{"compound": "CuFeSi2", "space_group": "Pmn2_1", "method": "DFT (PBE)", "net magnetic moment μ [μ_B/atom]": 0.2}
{"compound": "orthorhombic BaO3Ti", "method": "DFT (PBE)", "remark": "doubtful: it includes the strain energy of another functional's geometry", "E_form [eV per atom]": -3.1, "observed": "BaO3Ti (P4mm): formation enthalpy -1659.8 kJ/mol, or -3.4405 eV/atom (298 K)"}
{"compound": "ordered ZrS0.5Se1.5", "system": "2D sheet", "method": "DFT (PBEsol)", "IP [eV]": 5.7}
{"compound": "MgPb3S5Sn", "space_group": "I4mm", "system": "(100) in-plane biaxial strain of +3%", "method": "DFT (PBEsol)", "mean atomic volume [Å3/atom]": 25}
{"compound": "O4RuTi", "space_group": "P-42_1m", "system": "+1% [001] uniaxial strain, lateral dimensions fixed", "method": "DFT (PBE)", "remark": "without LO-TO splitting", "ω_max(Γ) [cm^-1]": 694}
{"compound": "SSe2Sn4Te", "space_group": "Pmmm", "system": "sheared by +2.25% between the [001] and [010] axes", "method": "SevenNet-0 (machine-learned potential)", "strain energy [meV per atom]": -0.187, "shearing stress (τ) [GPa]": 0.039}
{"compound": "RuSi", "space_group": "P6_3/mmc", "method": "DFT (PBEsol)", "remark": "doubtful: it includes the strain energy of another functional's geometry", "E_form [eV per atom]": -0.4, "observed": "RuSi (phase not stated): formation enthalpy -84.5 kJ/mol (298 K)"}
{"compound": "Cu2NF", "space_group": "P-4m2", "system": "at 5 GPa", "method": "DFT (r2SCAN)", "D(E) averaged from about 0.2 eV below to about 0.2 eV above E_F [states/eV per atom]": 0.305, "⟨v_F⟩ [10⁵ m/s]": 3.680}
{"compound": "SnTe4V", "space_group": "P2/m", "system": "sheared by +0.75% between the [100] and [010] axes", "method": "rVV10", "average distance from each atom to its closest neighbor [angstrom]": 2.789, "shortest center-to-vertex distance in the V coordination polyhedron [angstrom]": 2.724, "d_max from V to its first coordination shell [angstrom]": 2.763}
{"compound": "AlLa2O6Y", "space_group": "P3m1", "method": "AM05", "mean atomic volume [Å3/atom]": 14}
{"compound": "NSbSiSn", "space_group": "P3m1", "method": "DFT (r2SCAN)", "D(E) averaged from about 0.2 eV below to about 0.2 eV above E_F [states/eV per atom]": 0.096}
{"compound": "LaO6Sc2Ti", "space_group": "R32", "method": "MACE-MPA-0 (machine-learned potential)", "lowest Γ-point phonon frequency excluding acoustic modes (imaginary reported as negative) [cm^-1]": -223.3}
{"compound": "GaIn2P3", "space_group": "P3m1", "method": "GLLB-SC", "hole effective mass (harmonic mean over directions) [m0]": 0.203}
{"compound": "L12 TiZn3", "space_group": "Pm-3m", "method": "PET-OMAD-S (machine-learned potential)", "mean atomic volume [Å3/atom]": 14, "observed": "volume 15.20 Å³/atom (diffraction)"}
{"compound": "YVO3", "space_group": "Pm-3m", "method": "DFT (PBEsol)", "mean atomic volume [Å3/atom]": 11, "observed": "YVO3 (Pnma): volume 11.14 Å³/atom (diffraction)"}
{"compound": "B5GaN3P3", "space_group": "P-6m2", "method": "rev-vdW-DF2", "mean atomic volume [Å3/atom]": 13}
{"compound": "GeSi2", "space_group": "Cm", "system": "+1.6% [010] uniaxial strain, lateral dimensions fixed", "method": "GFN1-xTB (tight binding)", "hole effective mass (harmonic mean over directions) [m0]": 0.383, "strain energy [meV per atom]": 2.282, "axial stress under uniaxial loading (tensile positive) [GPa]": 1.844}
{"compound": "ordered PbS0.25Se0.75", "space_group": "R-3m", "system": "uniaxial [11-20] strain of +2%", "method": "DFT (PBE)", "remark": "doubtful: the gap is so narrow that the bands may be crossed or inverted", "calculated energy gap [eV]": 0.1}
{"compound": "MgVPCl", "space_group": "P4/mmm", "system": "-2.25% biaxial strain in the (001) plane, other dimensions held", "method": "DFT (PBEsol)", "remark": "doubtful", "D(E) averaged from about 0.4 eV below to about 0.4 eV above E_F [states/eV per atom]": 0.649}
{"compound": "rhombohedral Sb", "system": "(0001) in-plane biaxial strain of +2%", "method": "DFT (r2SCAN)", "mean atomic volume [Å3/atom]": 32, "observed": "unstrained Sb (R-3m): volume 29.96 Å³/atom (4 K, diffraction)"}
{"compound": "B2 HfRu", "method": "DFT (PBE)", "E_form [eV per atom]": -0.8, "observed": "formation enthalpy -184 kJ/mol (by calorimetry)"}
{"compound": "CaSe2", "space_group": "I4/mmm", "method": "PBE+D4", "E_form [eV per atom]": -1.1}
{"compound": "YScN2", "space_group": "P-3m1", "method": "PET-OMat-S (machine-learned potential)", "lowest Γ-point phonon frequency excluding acoustic modes (imaginary reported as negative) [cm^-1]": 87.20}
{"compound": "Al5Co3", "space_group": "Im-3m", "method": "r²SCAN+rVV10", "net magnetic moment μ [μ_B/atom]": 0.2}
{"compound": "Mg3ZnO4", "space_group": "P4/mmm", "system": "at 5 GPa", "method": "DFT (PBEsol)", "lowest Γ-point phonon frequency excluding acoustic modes (imaginary reported as negative) [cm^-1]": 147.6, "relative permittivity ε_r (electronic contribution, averaged over directions)": 3.611}
{"compound": "ordered W0.25Mo0.75S2", "space_group": "Pmm2", "system": "(010) in-plane biaxial strain of +3%, no out-of-plane cell relaxation", "method": "r²SCAN+rVV10", "average distance from each atom to its closest neighbor [angstrom]": 2.427, "shortest center-to-vertex distance in the Mo coordination polyhedron [angstrom]": 2.429, "d_max from Mo to its first coordination shell [angstrom]": 2.440}
{"compound": "CsCl-type AlPd", "system": "uniaxial [110] strain of +0.8%", "method": "PET-OMAD-S (machine-learned potential)", "remark": "without LO-TO splitting", "ω_max(Γ) [cm^-1]": 240}
{"compound": "CaTe3", "space_group": "P4/mmm", "method": "DFT (PBEsol)", "mean atomic volume [Å3/atom]": 32}
{"compound": "AlP3Sc2", "space_group": "P-6m2", "system": "at 2.5 GPa", "method": "r²SCAN+rVV10", "D(E) averaged from about 0.2 eV below to about 0.2 eV above E_F [states/eV per atom]": 0.159}
{"compound": "Nb5C2Ge2Sn", "space_group": "R3m", "method": "DFT (PBEsol)", "mean atomic volume [Å3/atom]": 17}
{"compound": "2H-GaSb", "method": "DFT (PBE)", "mean atomic volume [Å3/atom]": 30}
{"compound": "β′-AgZn", "method": "DFT (LDA)", "bulk elastic modulus [GPa]": 133}